Simulation summary

DFT-PBEsol predicts that orthorhombic V5Co (space group Cmmm, No. 65) has an atomic volume of 12.3 Å³/atom.
rVV10 gives monoclinic C6H6O4 (space group P2_1, No. 4) (at 4 GPa) an atomic volume of 7.9 Å³/atom. In experiments on C6H6O4 (P21) at ambient pressure, the volume is 9.73 Å³/atom (173 K, diffraction).
PET-MAD-S 1.6 (machine-learned potential) predicts that Ir3PtAl4 (space group P2/m) has an atomic volume of 14.0 Å³/atom.
DFT (r2SCAN) predicts that trigonal PbGeSi (space group P-3m1, No. 164) has an atomic volume of 26.6 Å³/atom.
MACE-MPA-0 (machine-learned potential) predicts that orthorhombic TiVNiSi3 (space group Amm2, No. 38) has an atomic volume of 12.7 Å³/atom.
rev-vdW-DF2 gives rhombohedral SnSe2 (tin diselenide) (space group R-3m, No. 166) an atomic volume of 27.0 Å³/atom. As measured, SnSe2 (P-3m1) has a volume of 25.73 Å³/atom (diffraction).
DFT (r2SCAN) predicts that tetragonal VW4Ge3 (space group I4/mcm, No. 140) ((001) in-plane biaxial strain of +1.5%) has an atomic volume of 15.0 Å³/atom.
DFT (r2SCAN) predicts that monoclinic Cs2PbZn2S4 (space group C2/m, No. 12) has an atomic volume of 27.9 Å³/atom.
DFT (r2SCAN) gives monoclinic ordered In1.25Ga0.25Al0.5NP (space group Pm, No. 6) an atomic volume of 18.4 Å³/atom.
DFT-PBEsol gives hexagonal PtNi3Si2 (space group P-6m2, No. 187) an atomic volume of 11.8 Å³/atom.
DFT-PBEsol gives cubic CrAl (space group Fd-3m, No. 227) ((110) in-plane biaxial strain of -1.5%) an atomic volume of 12.4 Å³/atom.
DFT-PBEsol gives triclinic ordered AgInS1.5Te0.25Se0.25 (space group P1, No. 1) an atomic volume of 25.2 Å³/atom.